CaMg7Sn4 (space group P-43m) was studied in PBE, where its cell volume per atom equals 27 A^3/atom.

ordered Zr0.25Ti0.75O2 (space group C222, orthorhombic) was studied in GFN1-xTB (tight binding), where its cell volume per atom equals 11 A^3/atom.

Zr2CSn MAX phase (space group P63/mmc) was studied in r²SCAN, where its cell volume per atom equals 18 A^3/atom.

PdCo (space group P63/mmc, hexagonal) was studied in r²SCAN, where its cell volume per atom equals 13 A^3/atom.

Within PBE, ordered Si0.5Sn0.5 (space group Pm-3m, cubic) is found to have a cell volume per atom of 22 A^3/atom.

Within PBEsol, Al2PtCo (space group Pmc21, orthorhombic) is found to have a cell volume per atom of 13 A^3/atom.

Mg2BaSb2 (space group P-3m1, trigonal) was studied in PBE, where its cell volume per atom equals 33 A^3/atom. When it is measured, the volume is 31.92 Å³/atom (diffraction).

Within PBE, phenacite-type germanium nitride is found to have a cell volume per atom of 13 A^3/atom.

Within LDA, Y3AlAs4 (space group P3m1) (at 8 GPa) (remark: doubtful: the cell's symmetry or starting geometry may have kept it from a lower structure) is found to have a cell volume per atom of 24 A^3/atom.

Hg2SnCdSe4 (space group Pmmm, orthorhombic) (-3% isotropic strain within the (001) plane) was studied in PBEsol, where its cell volume per atom equals 23 A^3/atom.

Within PBEsol, NbTiGe2Si2 (space group F222, orthorhombic) (uniaxial [010] strain of -1%) is found to have a cell volume per atom of 15 A^3/atom.

Within GFN1-xTB (tight binding), GeSi2 (space group I-4m2, tetragonal) (uniaxial [001] strain of +2%) is found to have a cell volume per atom of 23 A^3/atom.

Within PBEsol, Cd3Pb (space group R-3m) is found to have a cell volume per atom of 24 A^3/atom.

Within PBE+D3(BJ), WNbS4 (space group P-6m2, hexagonal) is found to have a cell volume per atom of 18 A^3/atom.

Within PBE+U, Ni4EuC (space group P6/mmm, hexagonal) is found to have a cell volume per atom of 13 A^3/atom.

ordered Sn0.2Si0.8 (space group R3m, rhombohedral) was studied in PBEsol, where its cell volume per atom equals 23 A^3/atom.